Relaxed structures from a DFT study of Co on Y's site in Y3Al5O12 (Ia-3d)

They can include metastable forms and reference structures, such as a clean host or a free molecule. Learned potentials proposed many of the starting structures, and made any amorphous part.

A periodic cell (Al20CoO48Y11, charge +2, net moment 2 μB), relaxed in DD-RSH-CAM with forces of up to 0.12 eV/Å left:
80
Lattice="6.0052 6.0052 -6.0052 6.0052 6.0052 6.0052 6.0052 -6.0052 -6.0052" pbc="T T T"
O 11.577 0.689 -10.228
Al 8.996 -3.008 -8.997
Al 10.511 -0.053 -8.929
O 13.274 2.702 -8.527
O 9.396 1.187 -8.401
Al 11.865 3.1 -7.427
O 8.433 3.346 -7.216
O 7.787 -0.378 -6.597
O 11.425 1.777 -6.405
O 6.591 -4.202 -6.349
O 12.557 4.244 -6.331
Al 9.009 -1.511 -6.019
Y 8.991 1.489 -6.018
Al 8.989 4.491 -5.985
Y 15.01 4.518 -5.99
Al 11.978 6.012 -5.973
O 6.562 1.772 -5.687
O 10.246 -0.369 -5.491
O 7.74 5.609 -5.464
O 13.801 6.373 -5.412
O 8.431 -2.638 -4.782
O 14.435 2.654 -4.802
O 9.63 3.345 -4.793
Y 6.027 -2.854 -4.556
Al 5.865 2.924 -4.597
Y 12.038 2.99 -4.495
O 6.358 -0.583 -4.223
O 12.372 0.59 -4.236
O 11.602 5.436 -4.198
O 8.63 1.215 -3.584
O 15.395 4.787 -3.574
O 7.266 3.297 -3.487
O 9.222 7.2 -3.496
O 4.782 2.397 -3.359
O 13.243 8.415 -3.382
Y 4.475 0.009 -2.994
Al 7.484 0.006 -2.999
Y 10.519 -0.013 -3.046
Al 9.131 2.977 -2.98
Al 10.445 5.998 -3.001
Y 13.49 5.999 -3.014
O 4.79 -2.392 -2.671
O 10.836 2.384 -2.637
O 13.225 3.595 -2.645
Co 7.712 6.055 -2.63
O 8.613 -1.233 -2.428
O 2.616 1.207 -2.415
O 9.292 4.77 -2.421
O 5.861 5.397 -1.963
O 6.35 0.597 -1.79
O 11.614 6.594 -1.819
Y 5.987 2.938 -1.471
Al 12.032 2.998 -1.505
Y 12.042 9.006 -1.531
O 8.436 2.626 -1.22
O 3.61 3.36 -1.214
O 9.645 8.673 -1.209
O 4.186 -0.365 -0.577
O 10.243 0.354 -0.57
O 7.812 6.419 -0.596
O 11.41 4.22 -0.394
Y 2.939 1.471 0.021
Al 9.018 1.491 -0.001
Y 8.991 4.498 0.002
Al 6.046 6.018 -0.012
Al 11.99 6.014 -0.044
Al 9.039 7.534 -0.004
O 6.604 4.215 0.326
O 5.401 1.795 0.381
O 11.413 10.231 0.364
O 10.215 6.369 0.585
O 9.647 2.614 1.208
Al 6.04 3.006 1.482
O 8.639 4.784 2.387
O 4.825 3.593 2.611
Al 3.124 3.011 2.986
Al 9.011 2.993 2.992
Al 7.51 5.999 2.972
O 6.352 5.404 4.159
Al 6.046 5.973 5.903

A periodic cell (Al20CoO48Y11, charge +1, net moment 1 μB), relaxed in DD-RSH-CAM with forces of up to 0.14 eV/Å left:
80
Lattice="6.0052 6.0052 -6.0052 6.0052 6.0052 6.0052 6.0052 -6.0052 -6.0052" pbc="T T T"
O 11.533 0.644 -10.272
Al 9.021 2.994 -8.994
Al 14.997 2.996 -8.984
Al 10.491 -0.04 -8.925
O 13.188 2.445 -8.622
O 9.381 1.195 -8.395
Al 11.975 3.036 -7.49
O 8.426 3.351 -7.224
O 7.787 -0.381 -6.595
O 6.565 -4.192 -6.364
O 11.417 1.798 -6.375
O 12.591 4.223 -6.354
Al 9.008 -1.518 -6.016
Al 12.025 0.022 -6.009
Y 9.001 1.493 -6.019
Al 8.991 4.504 -6.007
Y 15.027 4.498 -5.998
O 6.596 1.78 -5.657
O 7.759 5.652 -5.554
O 10.239 -0.379 -5.47
O 13.82 6.361 -5.413
O 8.42 -2.647 -4.787
O 14.433 2.653 -4.783
O 9.583 3.357 -4.798
Y 6.046 -2.89 -4.517
Al 6.028 2.996 -4.506
Y 11.996 3.005 -4.511
O 6.366 -0.604 -4.215
O 12.373 0.597 -4.233
O 11.635 5.442 -4.211
O 8.671 1.133 -3.62
O 15.388 4.791 -3.568
O 9.229 7.144 -3.499
O 4.801 2.416 -3.367
O 7.263 3.449 -3.361
O 13.239 8.422 -3.385
Y 10.515 -0.065 -3.066
Y 4.504 0.023 -2.984
Al 7.506 -0.029 -3
Al 8.966 2.877 -3.043
Al 3.007 2.997 -2.996
Y 13.518 5.998 -3.008
Al 10.528 6.093 -3.039
O 4.792 -2.389 -2.647
O 10.771 2.437 -2.649
O 13.204 3.592 -2.649
Co 7.504 6.43 -2.575
O 8.647 -1.227 -2.401
O 2.63 1.209 -2.415
O 9.487 4.758 -2.343
O 5.79 5.507 -1.874
O 6.384 0.588 -1.796
O 11.646 6.628 -1.812
Y 6.054 2.994 -1.53
Al 11.99 3.007 -1.512
Y 12.023 8.995 -1.511
O 8.45 2.639 -1.194
O 3.601 3.366 -1.219
O 9.603 8.645 -1.202
O 4.212 -0.367 -0.585
O 10.248 0.351 -0.559
O 7.83 6.396 -0.559
O 11.383 4.24 -0.404
Al 6.004 0.005 -0.002
Y 2.964 1.478 -0.006
Al 9.03 1.493 0.005
Al 12.001 6.02 -0.009
Al 9.046 7.526 0.032
Y 8.966 4.496 0.1
O 6.597 4.221 0.349
O 5.412 1.785 0.367
O 11.445 10.211 0.354
O 10.225 6.362 0.61
O 9.645 2.605 1.232
Al 6.014 2.995 1.485
O 8.646 4.795 2.4
O 4.782 3.542 2.623
Al 7.51 6.012 2.975
O 6.346 5.396 4.14
Al 6.05 5.963 5.885

A periodic cell (Al20CoO48Y11, charge +1, net moment 5 μB), relaxed in DD-RSH-CAM with forces of up to 0.15 eV/Å left:
80
Lattice="6.0052 6.0052 -6.0052 6.0052 6.0052 6.0052 6.0052 -6.0052 -6.0052" pbc="T T T"
O 11.83 0.65 -10.136
Al 10.57 0.019 -9.054
Al 9.011 2.987 -9.008
Al 15.002 3.03 -8.978
O 13.177 2.466 -8.567
O 9.403 1.191 -8.443
Al 11.934 3.081 -7.465
O 8.437 3.324 -7.238
O 7.792 -0.388 -6.593
O 6.588 -4.193 -6.39
O 11.417 1.808 -6.37
O 12.587 4.237 -6.336
Al 9.008 -1.534 -6.011
Al 12.009 0.014 -5.995
Y 9.006 1.478 -6.029
Al 9.022 4.482 -6.037
Y 15.041 4.505 -5.984
Al 6.062 5.986 -6.001
O 6.589 1.776 -5.665
O 7.806 5.629 -5.637
O 10.24 -0.392 -5.464
O 13.807 6.363 -5.403
O 8.433 -2.689 -4.78
O 14.437 2.638 -4.799
O 9.593 3.346 -4.804
Y 6.001 -2.979 -4.534
Al 6.032 2.99 -4.509
Y 12.002 3.01 -4.505
O 6.363 -0.611 -4.225
O 12.386 0.588 -4.242
O 11.599 5.461 -4.204
O 8.671 1.136 -3.629
O 15.432 4.808 -3.605
O 4.804 2.407 -3.374
O 7.259 3.441 -3.357
O 9.058 7.036 -3.386
O 13.228 8.421 -3.389
Al 8.964 2.871 -3.05
Y 4.503 0.01 -3.007
Al 7.503 -0.025 -3.017
Y 10.516 -0.038 -3.026
Al 3.025 3.006 -3.014
Y 13.528 6.001 -3.01
Al 10.482 6.07 -3.012
O 4.782 -2.389 -2.657
O 10.784 2.422 -2.65
O 13.217 3.606 -2.666
Co 7.278 6.564 -2.653
O 8.647 -1.219 -2.412
O 2.629 1.209 -2.422
O 9.52 4.677 -2.335
O 5.816 5.566 -1.863
O 6.384 0.593 -1.807
O 11.627 6.614 -1.812
Y 6.057 2.961 -1.532
Al 12.009 3.009 -1.522
Y 12.032 9.017 -1.504
O 8.44 2.615 -1.195
O 3.603 3.371 -1.234
O 9.607 8.664 -1.213
O 7.823 6.405 -0.678
O 4.236 -0.379 -0.616
O 10.255 0.354 -0.535
O 11.384 4.221 -0.403
Y 2.946 1.457 -0.069
Al 5.995 0.009 0
Al 9.026 1.483 0.013
Al 12 6.007 -0.013
Al 9.037 7.524 -0.009
Y 8.958 4.486 0.081
O 6.596 4.219 0.341
O 5.396 1.78 0.366
O 11.445 10.22 0.377
O 10.199 6.35 0.586
O 9.619 2.628 1.217
Al 6.004 2.99 1.481
O 8.636 4.793 2.395
O 4.768 3.51 2.622
Al 7.502 6 2.995
O 6.33 5.388 4.153

A periodic cell (Al20CoO48Y11, charge +4, net moment 4 μB), relaxed in HSE06 with forces of up to 0.19 eV/Å left:
80
Lattice="6.0052 6.0052 -6.0052 6.0052 6.0052 6.0052 6.0052 -6.0052 -6.0052" pbc="T T T"
O 11.764 0.624 -10.188
Al 10.537 -0.032 -9.06
Al 8.995 -2.99 -8.97
O 13.197 2.448 -8.561
O 9.398 1.169 -8.426
Al 11.933 3.044 -7.463
O 8.444 3.328 -7.204
O 7.757 -0.407 -6.621
O 11.454 1.728 -6.411
O 6.653 -4.275 -6.32
O 12.574 4.211 -6.33
Y 9.011 1.407 -6.079
Al 8.983 -1.525 -6
Al 9.236 4.312 -6.001
Y 14.921 4.529 -6.035
Al 11.992 6.004 -5.984
O 6.559 1.769 -5.698
O 10.234 -0.406 -5.436
O 13.753 6.41 -5.418
O 8.091 5.292 -4.971
O 8.383 -2.641 -4.774
O 14.469 2.628 -4.799
Al 5.536 2.781 -4.779
O 9.739 3.143 -4.802
Y 5.996 -2.963 -4.508
Y 12.108 2.905 -4.497
O 6.331 -0.619 -4.223
O 12.406 0.548 -4.225
O 11.583 5.415 -4.234
O 8.608 1.183 -3.602
O 15.389 4.772 -3.622
O 7.931 4.912 -3.632
O 9.158 7.229 -3.517
O 13.222 8.382 -3.356
O 4.856 2.42 -3.284
Al 10.442 6.112 -3.107
Al 9.025 -2.968 -2.991
Y 10.518 -0.092 -3.039
Y 4.486 -0.038 -2.962
Al 7.467 -0.031 -3.003
Al 9.262 2.748 -3.013
Y 13.485 5.978 -3.008
Al 15.016 8.959 -3.009
O 9.164 4.693 -2.905
O 4.771 -2.401 -2.64
O 10.915 2.302 -2.602
O 13.241 3.597 -2.63
Co 7.208 6.597 -2.613
O 8.624 -1.223 -2.404
O 2.652 1.22 -2.378
O 5.793 5.424 -1.884
O 6.359 0.609 -1.772
O 11.538 6.546 -1.813
Al 12.081 2.971 -1.467
Y 12.083 9.058 -1.544
Y 5.975 2.941 -1.427
O 8.413 2.72 -1.336
O 3.623 3.347 -1.185
O 9.652 8.682 -1.202
O 7.835 6.367 -0.71
O 4.175 -0.37 -0.599
O 10.149 0.389 -0.621
O 11.332 4.176 -0.402
Al 9.015 7.519 -0.05
Al 11.821 0.061 -0.005
Y 2.987 1.511 0.034
Al 8.941 1.537 -0.045
Al 6.006 5.971 0.012
Al 11.972 5.958 -0.04
Y 8.957 4.518 0.146
O 5.349 1.8 0.393
O 6.625 4.19 0.354
O 11.391 10.267 0.386
O 10.207 6.412 0.636
O 9.581 2.626 1.188
Al 6.018 2.996 1.514
O 8.623 4.772 2.416
O 4.805 3.605 2.639
Al 7.519 6.009 3.043
O 6.395 5.426 4.298

A periodic cell (Al20CoO48Y11, charge +3, net moment 5 μB), relaxed in HSE06 with forces of up to 0.14 eV/Å left:
80
Lattice="6.0052 6.0052 -6.0052 6.0052 6.0052 6.0052 6.0052 -6.0052 -6.0052" pbc="T T T"
O 11.959 0.545 -9.912
Al 10.489 -0.013 -9.049
Al 9.019 2.983 -9.014
O 13.244 2.521 -8.582
O 9.391 1.191 -8.431
Al 11.957 3.056 -7.468
O 8.439 3.324 -7.238
O 7.776 -0.37 -6.621
O 11.436 1.759 -6.391
O 6.57 -4.238 -6.308
O 12.59 4.229 -6.338
Al 9.138 4.419 -6.075
Al 8.991 -1.499 -6.016
Y 8.973 1.476 -6.017
Y 14.986 4.495 -6.001
Al 11.983 -0.001 -5.922
O 6.587 1.792 -5.651
O 7.758 5.541 -5.679
O 10.223 -0.377 -5.418
O 13.785 6.373 -5.397
O 8.431 -2.659 -4.792
O 14.405 2.601 -4.828
O 9.64 3.351 -4.795
Y 6.021 -2.912 -4.512
Al 6.032 3.032 -4.504
Y 12.028 3.005 -4.489
O 6.359 -0.609 -4.239
O 12.406 0.589 -4.221
O 11.609 5.418 -4.219
O 15.387 4.793 -3.661
O 8.656 1.172 -3.643
O 9.103 7.03 -3.539
O 4.814 2.407 -3.375
O 7.273 3.574 -3.363
O 13.231 8.409 -3.381
Al 9.026 -2.908 -2.998
Y 4.508 0.025 -3.026
Al 7.496 -0.003 -3.02
Y 10.508 0.008 -3.004
Al 8.978 2.91 -3.034
Al 10.493 6.034 -3.03
Y 13.497 6.002 -3.019
Co 7.396 6.627 -2.708
O 4.796 -2.387 -2.646
O 10.793 2.375 -2.634
O 13.231 3.581 -2.637
O 8.657 -1.18 -2.399
O 2.646 1.228 -2.384
O 9.524 4.669 -2.318
O 6.373 0.599 -1.8
O 11.609 6.637 -1.817
O 5.491 5.299 -1.705
Y 6.089 2.911 -1.522
Al 12.014 2.976 -1.499
Y 12.024 8.989 -1.501
O 9.619 8.651 -1.254
O 8.415 2.611 -1.203
O 3.64 3.415 -1.239
O 7.767 6.386 -0.853
O 4.218 -0.342 -0.618
O 10.23 0.358 -0.543
O 11.376 4.217 -0.408
Al 11.957 -0.018 -0.066
Y 3.02 1.537 -0.069
Al 9.018 7.514 -0.061
Al 6.005 0.007 0.008
Al 9.001 1.489 0.019
Al 11.984 6.018 -0.03
Y 8.975 4.453 0.074
O 6.63 4.233 0.35
O 5.364 1.793 0.385
O 11.413 10.255 0.377
O 10.16 6.34 0.562
O 9.665 2.605 1.223
Al 6.017 3.011 1.491
O 8.657 4.788 2.388
O 4.789 3.587 2.627
Al 7.545 6.01 2.993
Al 9.028 9.009 2.971
O 6.42 5.411 4.228

A periodic cell (Al20CoO48Y11, charge +2, net moment 6 μB), relaxed in HSE06 with forces of up to 0.12 eV/Å left:
80
Lattice="6.0052 6.0052 -6.0052 6.0052 6.0052 6.0052 6.0052 -6.0052 -6.0052" pbc="T T T"
O 11.88 0.584 -10.097
Al 10.558 -0.019 -9.015
Al 9.024 2.976 -9.017
O 13.212 2.45 -8.577
O 9.408 1.186 -8.43
Al 11.954 3.047 -7.468
O 8.44 3.313 -7.244
O 7.78 -0.378 -6.616
O 11.412 1.788 -6.36
O 6.587 -4.219 -6.348
O 12.594 4.231 -6.345
Al 9.128 4.416 -6.082
Al 8.998 -1.509 -6.007
Al 11.977 -0.008 -5.99
Y 8.994 1.466 -6.018
Y 15 4.498 -5.997
O 6.596 1.786 -5.653
O 7.745 5.531 -5.709
O 10.221 -0.384 -5.405
O 13.791 6.37 -5.395
O 8.421 -2.669 -4.785
O 14.414 2.621 -4.813
O 9.632 3.355 -4.796
Y 6.019 -2.957 -4.516
Al 6.028 3.021 -4.509
Y 12.023 3.003 -4.49
O 6.368 -0.618 -4.231
O 12.391 0.58 -4.227
O 11.607 5.432 -4.223
O 8.665 1.159 -3.631
O 15.412 4.8 -3.626
O 9.078 7.027 -3.522
O 4.811 2.411 -3.373
O 7.28 3.551 -3.387
O 13.233 8.404 -3.38
Al 9.003 -2.974 -2.989
Y 4.516 0.03 -3.022
Al 7.498 -0.012 -3.009
Y 10.508 -0.015 -3.018
Al 8.974 2.905 -3.034
Al 3.025 3.013 -3.019
Y 13.514 6.001 -3.014
Al 10.481 6.051 -3.034
Co 7.275 6.516 -2.651
O 4.796 -2.384 -2.647
O 10.788 2.393 -2.636
O 13.228 3.601 -2.645
O 8.645 -1.213 -2.4
O 2.645 1.225 -2.397
O 9.52 4.675 -2.325
O 6.377 0.615 -1.8
O 5.726 5.463 -1.795
O 11.609 6.632 -1.813
Y 6.057 3.018 -1.534
Al 12.014 2.994 -1.506
Y 12.025 8.989 -1.496
O 8.407 2.631 -1.202
O 3.615 3.381 -1.219
O 9.623 8.646 -1.239
O 7.814 6.402 -0.765
O 4.22 -0.35 -0.619
O 10.218 0.365 -0.563
O 11.373 4.221 -0.402
Y 3.004 1.525 -0.067
Al 6.006 0.02 0
Al 11.937 0.011 0.001
Al 8.994 1.498 0.01
Al 11.994 6.012 -0.02
Al 9.036 7.518 -0.03
Y 8.967 4.477 0.079
O 5.368 1.8 0.369
O 6.622 4.229 0.362
O 11.399 10.237 0.37
O 10.189 6.349 0.591
O 9.649 2.616 1.216
Al 6.015 3.001 1.49
O 8.654 4.79 2.396
O 4.783 3.559 2.633
Al 7.534 6.013 2.991
O 6.42 5.411 4.241

A periodic cell (Al20CoO48Y11, charge +1, net moment 5 μB), relaxed in HSE06 with forces of up to 0.17 eV/Å left:
80
Lattice="6.0052 6.0052 -6.0052 6.0052 6.0052 6.0052 6.0052 -6.0052 -6.0052" pbc="T T T"
O 11.811 0.657 -10.148
Al 10.565 0.013 -9.053
Al 9.013 2.986 -9.012
Al 15.011 3.028 -8.98
O 13.189 2.463 -8.573
O 9.406 1.192 -8.425
Al 11.935 3.071 -7.465
O 8.425 3.323 -7.24
O 7.786 -0.394 -6.608
O 6.598 -4.192 -6.389
O 11.402 1.799 -6.373
O 12.605 4.236 -6.344
Al 9.006 -1.535 -6.008
Al 12.013 0.013 -5.996
Y 9.008 1.475 -6.026
Al 9.02 4.481 -6.036
Y 15.038 4.505 -5.987
Al 6.06 5.986 -6.011
O 6.605 1.781 -5.659
O 7.805 5.629 -5.613
O 10.241 -0.396 -5.448
O 13.805 6.364 -5.391
O 8.42 -2.69 -4.775
O 14.42 2.639 -4.798
O 9.609 3.35 -4.804
Y 6.001 -2.978 -4.531
Al 6.033 3.003 -4.507
Y 12.003 3.006 -4.51
O 6.369 -0.623 -4.23
O 12.386 0.604 -4.238
O 11.601 5.437 -4.209
O 8.666 1.15 -3.638
O 15.428 4.803 -3.619
O 4.802 2.397 -3.381
O 7.259 3.487 -3.356
O 9.079 7.042 -3.415
O 13.232 8.403 -3.387
Y 4.505 0.01 -3.009
Al 7.501 -0.019 -3.015
Y 10.515 -0.035 -3.025
Al 8.966 2.9 -3.046
Al 3.023 3.007 -3.014
Al 10.48 6.037 -3.003
Y 13.527 6.004 -3.01
O 4.785 -2.381 -2.658
O 13.219 3.622 -2.664
Co 7.292 6.545 -2.679
O 10.784 2.407 -2.648
O 8.643 -1.22 -2.399
O 2.629 1.212 -2.406
O 9.507 4.67 -2.315
O 5.804 5.527 -1.86
O 6.385 0.609 -1.801
O 11.625 6.626 -1.809
Y 6.046 2.972 -1.53
Al 12.01 3.011 -1.524
Y 12.033 9.018 -1.504
O 8.416 2.616 -1.198
O 3.62 3.377 -1.235
O 9.622 8.656 -1.215
O 7.819 6.401 -0.673
O 4.239 -0.385 -0.629
O 10.253 0.359 -0.555
O 11.367 4.229 -0.413
Y 2.956 1.458 -0.059
Al 5.997 0.008 0.001
Al 9.021 1.487 0.009
Al 12.001 6.014 -0.013
Al 9.036 7.522 -0.004
Y 8.96 4.488 0.069
O 6.604 4.218 0.345
O 5.373 1.775 0.377
O 11.428 10.226 0.376
O 10.205 6.355 0.6
O 9.637 2.622 1.218
Al 6.008 2.988 1.483
O 8.636 4.79 2.39
O 4.77 3.527 2.62
Al 7.504 6.001 2.996
O 6.333 5.376 4.156

A periodic cell (Al20CoO48Y11, charge +4), relaxed in DD-RSH-CAM with forces of up to 0.17 eV/Å left:
80
Lattice="6.0052 6.0052 -6.0052 6.0052 6.0052 6.0052 6.0052 -6.0052 -6.0052" pbc="T T T"
O 11.783 0.704 -9.992
Al 9.002 -2.99 -8.966
Al 10.466 0.01 -9.02
O 13.186 2.434 -8.552
O 9.346 1.189 -8.417
Al 11.898 3.033 -7.457
O 8.426 3.316 -7.233
O 7.772 -0.405 -6.595
O 11.39 1.781 -6.356
O 6.576 -4.227 -6.334
O 12.586 4.194 -6.346
Al 8.999 -1.538 -6.009
Al 12.025 0.029 -5.985
Y 8.982 1.459 -6.043
Al 8.976 4.454 -6.002
Y 14.983 4.53 -6.041
Al 11.985 5.96 -5.989
O 6.553 1.751 -5.694
O 7.749 5.596 -5.573
O 10.25 -0.4 -5.477
O 13.783 6.379 -5.444
O 8.404 -2.662 -4.777
O 14.494 2.647 -4.789
Al 5.553 2.774 -4.783
O 9.461 3.299 -4.727
Y 6.015 -2.925 -4.522
Y 12.116 2.95 -4.506
O 12.423 0.57 -4.263
O 6.333 -0.621 -4.217
O 11.588 5.408 -4.208
O 8.631 1.132 -3.599
O 15.399 4.785 -3.598
O 9.152 7.182 -3.462
O 13.222 8.405 -3.402
O 4.878 2.425 -3.291
Y 10.533 -0.129 -3.096
Al 10.511 6.158 -3.083
Al 7.478 -0.058 -3.004
Al 9.247 2.686 -3.003
Y 13.498 5.972 -3.011
Al 15.006 8.967 -3.005
Y 4.487 -0.071 -2.937
O 8.027 4.793 -2.888
O 4.776 -2.413 -2.659
O 10.914 2.312 -2.658
Co 7.431 6.611 -2.68
O 13.24 3.587 -2.629
O 9.279 4.681 -2.614
O 8.633 -1.245 -2.421
O 2.651 1.203 -2.409
O 5.746 5.506 -1.898
O 6.365 0.572 -1.784
O 11.598 6.588 -1.819
Y 12.079 9.02 -1.578
Al 12.046 2.985 -1.487
Y 5.993 2.833 -1.419
O 8.448 2.643 -1.321
O 3.633 3.355 -1.21
O 9.63 8.661 -1.218
O 7.812 6.414 -0.683
O 4.205 -0.414 -0.569
O 10.258 0.358 -0.532
O 11.339 4.206 -0.42
Y 2.915 1.447 -0.017
Al 9.013 1.492 -0.027
Al 11.982 5.964 -0.036
Al 9.012 7.529 -0.035
Y 8.955 4.501 0.161
O 6.595 4.198 0.301
O 11.383 10.214 0.338
O 5.377 1.763 0.39
O 10.203 6.406 0.61
O 9.594 2.616 1.197
Al 6.016 2.993 1.476
O 8.633 4.773 2.391
O 4.793 3.555 2.602
Al 3.035 3.035 3.007
Al 7.526 6.008 2.984
O 6.345 5.376 4.125
Al 6.063 5.948 5.867

A periodic cell (Al20CoO48Y11, charge +4, net moment 4 μB), relaxed in DD-RSH-CAM with forces of up to 0.15 eV/Å left:
80
Lattice="6.0052 6.0052 -6.0052 6.0052 6.0052 6.0052 6.0052 -6.0052 -6.0052" pbc="T T T"
O 11.519 0.632 -10.32
Al 8.991 -2.993 -8.961
Al 10.487 -0.045 -8.97
Al 9.016 2.958 -9.01
O 13.14 2.42 -8.591
O 9.384 1.181 -8.416
Al 11.901 3.049 -7.467
O 8.429 3.32 -7.229
O 7.778 -0.404 -6.595
O 6.592 -4.201 -6.358
O 11.409 1.776 -6.367
O 12.575 4.205 -6.345
Y 14.972 4.524 -6.055
Al 8.996 -1.543 -6.008
Al 11.996 -0.003 -5.983
Y 8.991 1.466 -6.037
Al 8.95 4.461 -5.98
Al 11.979 5.976 -5.983
O 6.576 1.759 -5.687
O 10.239 -0.405 -5.482
O 7.701 5.591 -5.522
O 13.791 6.377 -5.438
O 8.406 -2.669 -4.773
O 14.485 2.648 -4.781
Al 5.543 2.764 -4.791
O 9.468 3.304 -4.722
Y 6.034 -2.881 -4.541
Y 12.107 2.945 -4.511
O 12.411 0.56 -4.265
O 6.34 -0.614 -4.216
O 11.598 5.43 -4.208
O 8.63 1.138 -3.594
O 15.4 4.765 -3.564
O 9.126 7.147 -3.428
O 13.239 8.409 -3.403
O 4.878 2.426 -3.291
Y 10.526 -0.124 -3.074
Al 10.521 6.17 -3.073
Al 9.018 -2.978 -2.994
Al 7.477 -0.048 -2.995
Al 9.244 2.695 -2.999
Y 13.514 5.979 -3.021
Y 4.487 -0.058 -2.926
O 8.167 4.758 -2.872
O 4.773 -2.401 -2.669
O 10.911 2.304 -2.662
O 13.234 3.598 -2.642
O 9.415 4.672 -2.55
Co 7.419 6.607 -2.484
O 8.626 -1.247 -2.425
O 2.644 1.202 -2.416
O 5.882 5.567 -1.978
O 6.359 0.578 -1.775
O 11.622 6.611 -1.82
Y 12.089 9.022 -1.572
Al 12.044 2.996 -1.505
Y 5.978 2.869 -1.419
O 8.449 2.653 -1.312
O 3.625 3.347 -1.203
O 9.582 8.642 -1.224
O 4.179 -0.406 -0.554
O 10.228 0.356 -0.617
O 7.837 6.398 -0.633
O 11.349 4.224 -0.427
Y 2.898 1.44 -0.013
Al 9.008 1.486 -0.042
Al 12 5.981 -0.04
Al 9.031 7.533 0
Y 8.984 4.49 0.165
O 6.597 4.198 0.311
O 11.336 10.187 0.306
O 5.375 1.773 0.393
O 10.231 6.424 0.622
O 9.619 2.6 1.185
Al 6.017 2.993 1.485
O 8.639 4.773 2.383
O 4.787 3.538 2.615
Al 7.521 6.005 2.976
O 6.356 5.373 4.134
Al 6.021 5.969 5.869

A periodic cell (Al20CoO48Y11, charge +3, net moment 5 μB), relaxed in DD-RSH-CAM with forces of up to 0.16 eV/Å left:
80
Lattice="6.0052 6.0052 -6.0052 6.0052 6.0052 6.0052 6.0052 -6.0052 -6.0052" pbc="T T T"
O 11.976 0.542 -9.874
Al 10.486 -0.003 -9.065
Al 9.015 2.982 -9.016
O 13.243 2.555 -8.582
O 9.386 1.185 -8.45
Al 11.959 3.064 -7.464
O 8.459 3.326 -7.238
O 7.779 -0.372 -6.611
O 11.456 1.762 -6.393
O 6.557 -4.248 -6.309
O 12.573 4.233 -6.331
Al 9.16 4.407 -6.077
Al 8.993 -1.502 -6.02
Y 8.973 1.466 -6.02
Y 14.982 4.497 -5.994
Al 11.982 0.006 -5.911
O 6.571 1.792 -5.662
O 7.771 5.534 -5.68
O 10.226 -0.378 -5.443
O 13.789 6.373 -5.411
O 8.442 -2.651 -4.789
O 14.416 2.604 -4.829
O 9.634 3.339 -4.801
Y 6.018 -2.901 -4.516
Al 6.029 3.019 -4.504
Y 12.026 3 -4.487
O 6.357 -0.596 -4.236
O 12.407 0.578 -4.226
O 11.612 5.442 -4.219
O 8.66 1.162 -3.64
O 15.386 4.796 -3.646
O 9.111 7.035 -3.513
O 4.805 2.414 -3.376
O 7.271 3.517 -3.363
O 13.226 8.427 -3.376
Al 9.03 -2.887 -2.996
Y 4.504 0.023 -3.029
Al 7.499 -0.004 -3.023
Y 10.509 0.01 -3.006
Al 8.975 2.885 -3.042
Y 13.496 6.001 -3.02
Al 10.5 6.054 -3.038
Co 7.418 6.689 -2.69
O 4.792 -2.398 -2.64
O 10.791 2.384 -2.635
O 13.221 3.566 -2.641
O 8.662 -1.171 -2.407
O 2.644 1.215 -2.391
O 9.534 4.672 -2.344
O 6.373 0.587 -1.807
O 11.612 6.621 -1.82
O 5.465 5.284 -1.715
Y 6.096 2.9 -1.526
Al 12.01 2.969 -1.497
Y 12.019 8.994 -1.506
O 8.432 2.611 -1.203
O 3.602 3.388 -1.229
O 9.601 8.657 -1.249
O 7.767 6.397 -0.844
O 4.221 -0.342 -0.6
O 10.227 0.357 -0.513
O 11.399 4.21 -0.401
Al 11.952 -0.025 -0.091
Y 3.027 1.545 -0.066
Al 9.022 7.516 -0.056
Al 6.01 0.011 0.008
Al 8.999 1.492 0.021
Al 11.986 6.014 -0.032
Y 8.97 4.457 0.078
O 5.383 1.798 0.381
O 6.618 4.24 0.351
O 11.437 10.254 0.38
O 10.158 6.335 0.546
O 9.646 2.61 1.221
Al 6.018 3.015 1.49
O 8.652 4.792 2.398
O 4.789 3.576 2.624
Al 7.535 6.006 2.998
Al 9.021 9.003 2.979
O 6.393 5.422 4.207
